Task: estimate the r²SCAN result for a (102)-oriented surface of Ba2HfTiO6 in P4mm.
Answer: surface energy 1.31 J/m2

Task: estimate the HSE result for Tl3In5Se8 in P422.
Answer: calculated least direct gap 0.85 eV

Q: What does r²SCAN+rVV10 give for the (112) surface of BeSnSb2 in I-42d (remark: may be polar)?
A: The surface energy is 0.78 J/m2.

Q: What does r²SCAN+rVV10 give for defect chalcopyrite CdIn2Te4 in I-4?
A: The lattice thermal conductivity along a at 300 K by the Boltzmann equation in r2SCAN is 2.55 W/(m K), the lattice thermal conductivity along b at 300 K by the Boltzmann equation in r2SCAN is 2.55 W/(m K), the lattice thermal conductivity along c at 300 K by the Boltzmann equation in r2SCAN is 2.83 W/(m K), the free path beyond which half of the heat is carried at 300 K by the Boltzmann equation in r2SCAN is 54.2 nm, the mean lattice thermal conductivity with one isotope of each element at 300 K by the Boltzmann equation in r2SCAN is 2.67 W/(m K) and the share of the heat-carrying phonons' scattering that is by four-phonon collisions at 300 K by the Boltzmann equation in r2SCAN is 14.0 %.
When it is measured, the thermal conductivity is 1.2 W/(m K) (300 K).